Simulation summary

| formula | space group | observed | functional | mean atomic volume [A^3/atom] |
|---|---|---|---|---|
| paraelectric Sn2P2S6 | - | volume 22.66 Å³/atom (diffraction) | r2SCAN | 24.1 |
| ZnIn2GeN4 | I-42m | - | r2SCAN | 13.4 |
| ZnTi4N3 | P63/mmc | - | r2SCAN | 11.2 |
| Ba3SrRe2O9 | P63/m | - | r2SCAN | 15.5 |
| triclinic Ta2InBiO8 | P-1 | - | r2SCAN | 12.8 |
| SrNiTeO6 | P312 | - | r²SCAN+U | 13.2 |
| monoclinic Ca5SrTe6 | C2/m | - | r²SCAN+rVV10 | 32.8 |
| pyrite-type CoSe2 | - | volume 16.76 Å³/atom (diffraction) | r2SCAN | 17.0 |
| K2C3O3N3H | Cmcm | volume 12.28 Å³/atom (150 K, diffraction) | r2SCAN | 12.4 |
| LaAl4 | I4/mmm | - | r2SCAN | 21.2 |
| monoclinic RbTaP2O8 | C2/m | - | r2SCAN | 15.8 |
| orthorhombic UMnO4 | Imma | volume 13.06 Å³/atom (diffraction) | r²SCAN+U | 13.1 |
| K2UGeO6 | P42/m | - | r2SCAN | 16.2 |
| quadruple perovskite Fe4Cu3HoO12 | - | volume 9.78 Å³/atom (300 K, diffraction) | r²SCAN+U | 9.9 |
| cubic Ag4SrF12 | Im-3m | - | r2SCAN | 17.1 |
| triclinic CrAlGd3S7 | P1 | - | r2SCAN | 21.0 |